{"formula": "rhombohedral AlLaO3", "sg": "No. 167", "case": "under +2.4% shear between [1-100] and [11-20]", "xc": "HSE06", "calculated lowest direct bandgap [eV]": 5.221, "E_strain [meV per atom]": 1.933, "τ_shear [GPa]": 2.710, "observed": "unstrained AlLaO3 (R-3c): band gap 5.6 eV (single crystal, optical measurement)"}
{"formula": "monoclinic AlAs4GaIn3P", "sg": "No. 5", "case": "-4.5% biaxial strain parallel to (100), zero out-of-plane strain", "xc": "PBE0-1/3", "calculated lowest direct bandgap [eV]": 2.705}
{"formula": "BeCu2GeS4", "sg": "I-4", "case": "-1% biaxial strain in the (001) plane", "xc": "HSE12s", "calculated lowest direct bandgap [eV]": 2.789, "median photon energy hν for optical transitions [eV]": 7.102}
{"formula": "triclinic C10H10Br2CdN6O2", "sg": "No. 2", "xc": "HSE06+D3(BJ)", "calculated lowest direct bandgap [eV]": 3.336}
{"formula": "rhombohedral LaO6Sn2Ta", "sg": "No. 148", "xc": "PBE0@PBE", "calculated lowest direct bandgap [eV]": 4.634}
{"formula": "Cd4Te3S", "sg": "Amm2", "xc": "LDA+U", "calculated lowest direct bandgap [eV]": 0.187}
{"formula": "tetragonal Ge3Si6Sn", "sg": "No. 119", "xc": "HSE06", "calculated lowest direct bandgap [eV]": 0.883}
{"formula": "monoclinic AsSbTe3", "sg": "No. 11", "case": "cell parameters taken from BiAsTe3", "xc": "HSE06", "calculated lowest direct bandgap [eV]": 0.830}
{"formula": "monoclinic Ag4Al3GaTe8", "sg": "No. 8", "case": "-4.5% strain applied along the [001] axis", "xc": "HSE06", "remark": "doubtful", "calculated lowest direct bandgap [eV]": 0.458}
{"formula": "orthorhombic Cu2GeS4Zn", "sg": "No. 40", "xc": "PBEsol", "calculated lowest direct bandgap [eV]": 0.293, "observed": "Cu2GeS4Zn (Pmn21): smallest direct gap 2.38 eV (300 K, electrolyte electroreflectance)"}
{"formula": "rhombohedral I6K2Te", "sg": "No. 148", "xc": "HSE12s", "calculated lowest direct bandgap [eV]": 2.418}
{"formula": "orthorhombic Bi2O6W", "sg": "No. 41", "case": "-1% (100) biaxial strain", "xc": "rev-vdW-DF2", "calculated lowest direct bandgap [eV]": 2.259}